DFT results

| crystal | symmetry | case | theory | remark | result | measured |
|---|---|---|---|---|---|---|
| Hf$_{2}$Ti$_{2}$CN$_{3}$ | R3m | - | PET-OMat-S (machine-learned potential) | - | compression modulus 249 GPa | - |
| In3GaSe3S | P3m1 | +1% biaxial strain in the (0001) plane, other dimensions held | PBE0@PBE | - | computed direct gap E$_{g}$,dir 1.539 eV | - |
| Bi$_{3}$SbTe$_{6}$ | - | two-dimensional (2D) nanosheet, +1% uniaxial strain along a shortest lattice vector | rev-vdW-DF2 | doubtful | valence band maximum below the vacuum level 5.4 eV | - |
| ordered In$_{0.5}$Ga$_{0.25}$Al$_{0.25}$P | R3m | - | mBJ | - | computed direct gap E$_{g}$,dir 1.780 eV | - |
| Cs$_{2}$AgPBr$_{6}$ | P4/mmm | - | WC | doubtful: it includes the strain energy of another functional's geometry | formation energy from the elements -1.2 eV per atom | - |
| WSTe | P$\bar{6}$m2 | +3.6% uniaxial strain along [11-20] | optB88-vdW | doubtful: it includes the strain energy of another functional's geometry | strain energy E$_{s}$ -5.021 meV/atom | - |
| Sc3V3Bi2 | Amm2 | at 1 GPa | LAK | doubtful | computed band-gap energy 0.0 eV | - |
| Ag2CdSn | P3m1 | -1.5% biaxial strain in the (10-10) plane | PBE | doubtful | strain energy E$_{s}$ 0.235 meV/atom | - |
| Ge$_{2}$N$_{2}$O | Cmc2$_{1}$ | +1.5% biaxial strain in the (001) plane | PBE | - | a-axis length 9.601 angstrom; unit cell dimension b 5.937 angstrom; c-axis length 5.176 angstrom; crystallographic density D$_{x}$ 4.261 g/cm³; average nearest-neighbor distance ⟨d$_{NN}$⟩ 1.820 angstrom; shortest bond length from O to its first coordination sphere 1.799 angstrom | Ge2N2O (Cmc21): a = 9.312, b = 5.755, c = 5.105 Å (time-of-flight neutron diffraction, on the paper's own axes) |
| Si6C5Ge | Pmm2 | - | PBE | - | mean density of states in a window of roughly ±0.4 eV centred on E$_{F}$ 0.076 states/eV per atom | - |
| cesium molybdenum zinc fluoride Cs$_{2}$MoZnF$_{6}$ | Fm$\bar{3}$m | - | RPBE+U | - | mean density of states in a window of roughly ±0.2 eV centred on E$_{F}$ 0.766 states/eV per atom; spin polarisation in the vicinity of the Fermi level 100 %; largest local spin magnetic moment μ$_{spin}$ 1.748 μB | - |
| Sn$_{5}$Ge$_{3}$Si$_{4}$ | P3m1 | - | GFN1-xTB (tight binding) | - | compression modulus 61 GPa | - |
| gallium selenide Ga$_{2}$Se$_{3}$ | R$\bar{3}$m | - | PBE+D3(BJ) | - | formation energy from the elements -0.5 eV per atom | Ga2Se3 (phase not stated): formation enthalpy -406 kJ/mol (298 K, emf cell) |
| HfGeSi$_{4}$N$_{8}$ | I$\bar{4}$ | +1.5% uniaxial strain along [001] | PBEsol | - | mean transverse normal strain -0.501 % | - |
| ZrTa intermetallic | Cmmm | - | PET-OMAD-S (machine-learned potential) | - | volume 19 Å^3/atom | - |
| ordered Cs$_{0.6}$Rb$_{0.4}$Br$_{0.4}$I$_{0.6}$ | I4/mmm | +0.8% uniaxial strain along [001] | PET-OMAD-S (machine-learned potential) | - | strain energy E$_{s}$ 0.246 meV/atom; longitudinal stress in uniaxial tension (+) or compression (−) 0.190 GPa | - |
| β′-TaRu | - | -1% biaxial strain in the (001) plane | r2SCAN | - | mean density of states in a window of roughly ±0.2 eV centred on E$_{F}$ 0.979 states/eV per atom; average band velocity magnitude at E$_{F}$ 5.114 10⁵ m/s | - |
| Sr4CuCoN4 | C2/m | +1% biaxial strain in the (001) plane | PBEsol | - | volume 18 Å^3/atom | - |
| ordered GaP$_{0.5}$As$_{0.5}$ | Pm | +2.4% biaxial strain in the (010) plane | GFN1-xTB (tight binding) | - | volume 24 Å^3/atom | - |
| PtNiGeSi | P2$_{1}$/m | - | PET-OMat-S (machine-learned potential) | without LO-TO splitting | highest Γ-point phonon frequency 347 cm^-1 | - |
| Li4PtPdF12 | R-3m | - | SCAN | doubtful | harmonic mean of the directional hole effective masses 8.236 m0 | - |
| rutile VO$_{2}$ | - | no spin | LDA | doubtful: it includes the strain energy of another functional's geometry | energy relative to the ferromagnetically initialized configuration 21.06 meV per V atom | - |
| Tl4FeF7 | F-43m | - | r2SCAN | - | largest local spin magnetic moment μ$_{spin}$ 4.290 μB | - |
| TiMnGa$_{2}$ intermetallic | Cmmm | - | SevenNet-l3i5 (machine-learned potential) | - | softest optical mode frequency at q = 0 (negative if unstable) 94.05 cm^-1 | - |